Computed values

Calculations on monoclinic Sr3USc2P6 (space group #12) with r²SCAN yield a hole mass (at 16° from the normal to the bc plane) of 0.98 m_e, a hole mass (at 16° from c) of 1.8 m_e and a hole mass (along b) of 2.1 m_e. Calculations on orthorhombic Y5Rh6In (space group #71) with r²SCAN yield an absorption of a small sphere in water (400 to 700 nm) of 21 μm²/μm³ and an absorption of a small sphere in water (700 to 1350 nm) of 6.3 μm²/μm³. With r²SCAN+SOC, we obtain for monoclinic Rb2CdSbH (space group #11) a valence spin splitting of 0.00 meV, a valence spin splitting coefficient α of 0.00 eV Å, a conduction spin splitting of 0.00 meV and a conduction spin splitting coefficient α of 0.00 eV Å. With r²SCAN, we obtain for rhombohedral Ca2PbZrO6 (space group #146) a formation energy of -2.75 eV per atom. With r²SCAN, we obtain for monoclinic Pd3Sn2Te2 (space group #14) an electrons per atom (filled shells, Pd 4d) of 9.3, a band centre from the Fermi level (filled shells, Pd 4d) of -3.50 eV, an electrons per atom (filled shells, Sn 5s) of 1.6, a band centre from the Fermi level (filled shells, Sn 5s) of -7.37 eV, an electrons per atom (filled shells, Sn 5p) of 2.3 and a band centre from the Fermi level (filled shells, Sn 5p) of -3.22 eV. With r²SCAN, we obtain for monoclinic ScV3O9 (space group #15) a gap slope with pressure of 18.1 meV/GPa, a calculated gap slope with log volume of -0.59 eV, a calculated least direct gap slope with log volume of -0.33 eV and a hydrostatic bulk modulus of 32.7 GPa. Calculations on orthorhombic Ta3Si (space group #62) with r²SCAN yield an interband ε2 (3 eV) of 19 and an interband ε2 (5 eV) of 12. Calculations on monoclinic RbPbVS4 (space group #11) with r²SCAN+rVV10 yield a field gradient Vzz (Rb) of 1.32 ×10²¹ V/m², a field gradient's asymmetry (Rb) of 0.01, a quadrupole coupling size (Rb) of 4.26 MHz, a highest NQR line (Rb) of 2.13 MHz, a field gradient Vzz (Pb) of 20.6 ×10²¹ V/m² and a field gradient's asymmetry (Pb) of 0.33. Calculations on rhombohedral Y8PSe4S3 (space group #166) with r²SCAN yield a calculated band gap of 0.00 eV. With r²SCAN, we obtain for ZrCu (space group Pnma) a colour CIELAB (L*) of 78, a colour CIELAB (a*) of -1, a colour CIELAB (b*) of 8 and a colour CIELAB (C*) of 8. With r²SCAN, we obtain for hexagonal Ca3Ag3Sb2As (space group #189) a wavelength (dip in reflectance) of 700 nm and a reflectance (dip in reflectance) of 39 %. Calculations on hexagonal Cr4GaAlC2 (space group #187) with r²SCAN yield a plasma frequency of 2.66 eV, a rms Fermi velocity of 2.61 ×10⁵ m/s, a resistivity times mean free path of 19.0 ×10⁻¹⁶ Ω m², a lowest plasma frequency of 1.67 eV, a highest plasma frequency of 3.04 eV and a resistivity times mean free path along best axis of 15.1 ×10⁻¹⁶ Ω m². With HSE, we obtain for monoclinic K3H5P4O14 (space group #15) a calculated least direct gap of 7.39 eV and a calculated band gap with spin-orbit coupling of 7.35 eV. With r²SCAN, we obtain for tetragonal LaCuPO (space group #129) an electrons per atom (filled shells, La 5d) of 1.4, a band centre from the Fermi level (filled shells, La 5d) of -3.74 eV, an electrons per atom (filled shells, La 4f) of 0.2, a band centre from the Fermi level (filled shells, La 4f) of -2.70 eV, an electrons per atom (filled shells, Cu 3d) of 9.6 and a band centre from the Fermi level (filled shells, Cu 3d) of -3.41 eV. With r²SCAN+rVV10 shifted to the HSE06 gap, we obtain for BaCr2Se4 (space group Pmmn) a refractive index at 589 nm (along a) of 3.52, a refractive index at 589 nm (along b) of 3.27 and a refractive index at 589 nm (along c) of 3.77. With r²SCAN+rVV10, we obtain for rhombohedral BaZr4Se8 (space group #166) an electrons per atom (filled shells, Ba 5p) of 6.0, a band centre from the Fermi level (filled shells, Ba 5p) of -14.14 eV, an electrons per atom (filled shells, Zr 4d) of 2.8, an electrons per atom (filled shells, Se 4p) of 4.6 and a band centre from the Fermi level (filled shells, Se 4p) of -3.66 eV. Calculations on C12H13ClO (space group Cc) with r²SCAN+rVV10 yield an electron density of states mass of 6.8 m_e, an effective density of conduction states at 300 K of 4.4e+20 per cm³, a distance to the next conduction band of 0.00 eV, a hole mass of 7.5 m_e, a hole density of states mass of 7.7 m_e and an effective density of valence states at 300 K of 5.4e+20 per cm³. With r²SCAN, we obtain for monoclinic K2Li2PbO4 (space group #12) a volume of 13.5 Å³ per atom. Calculations on monoclinic Zr3PTe3 (space group #11) with r²SCAN+rVV10 yield a volume of 25.2 Å³ per atom. With r²SCAN, we obtain for orthorhombic V11Rh (space group #71) (remark: metallic, and in good metals electrons carry most of the heat) a bulk over shear modulus of 3.76, a longitudinal sound speed of 6.34 km/s, a transverse sound speed of 2.81 km/s, a mean sound speed of 3.17 km/s, a Debye temperature of 399 K and a minimum lattice thermal conductivity of 1.2 W/(m K). Calculations on orthorhombic CePt3Al5 (space group #62) with r²SCAN yield a volume of 17.4 Å³ per atom. As measured, it has a volume of 17.29 Å³/atom (291 K, diffraction). With r²SCAN+U+rVV10, we obtain for triclinic MnPO3F·2H2O (space group #2) a mean Bader basin volume (Mn) of 10.0 Å³, a mean Bader basin volume (H) of 1.8 Å³, a mean Bader basin volume (P) of 2.8 Å³, a mean Bader basin volume (O) of 15.4 Å³ and a mean Bader basin volume (F) of 14.2 Å³. Calculations on cubic CoNiIrGa (space group #216) with r²SCAN yield an interband ε2 (3 eV) of 15 and an interband ε2 (5 eV) of 7.2. With r²SCAN, we obtain for tetragonal Na2USiO6 (space group #84) an energy above hull of 0.0 meV/atom, a cohesive energy of 5.82 eV/atom, a density of 5.05 g/cm³ and a formation energy with spin-orbit coupling of -2.910 eV/atom. Experiment gives Na2USiO6 (I41/acd) a density of 4.85 g/cm³ (single crystal).